Calculated properties

crystal, symmetry, case, functional, remark, V/N [Å³/atom], experiment
CdZn3S4, P-4m2, -, Stillinger-Weber (force field), -, 21.0, -
CdZn3Te4, P-43m, -, DFT-PBEsol, -, 29.4, -
NbMo4, P-1, -, DFT-PBEsol, -, 15.7, -
CaZrIr, P4/nmm, -, SOGGA11, -, 25.7, -
Nb2O5, C2/m, +2% uniaxial strain along [001], MS-B86bl, doubtful: it relaxed to a cell whose proportions differ from the given one's by over 8%, 18.5, unstrained Nb2O5 (C2/m): volume 14.64 Å³/atom (diffraction)
Sc3VO6, R3, -, DFT-r2SCAN, -, 11.2, -
Mg2PbSiP4, I-4, -, PET-OMat-S (machine-learned potential), -, 24.0, -
SiSTe, R-3m, (0001)-plane biaxial strain: -1.5%, HSE06+D3(BJ), -, 20.5, -
Bi2S2Te, C2/m, -, rVV10, -, 29.8, -
Ga3AlP2Sb2, Cmm2, -, DFT-HSE06, -, 24.5, -
Sr2AgSb, R-3m, -, MACE-MPA-0 (machine-learned potential), -, 32.0, -
MgRhN, P42/mmc, -, AM05, -, 13.1, -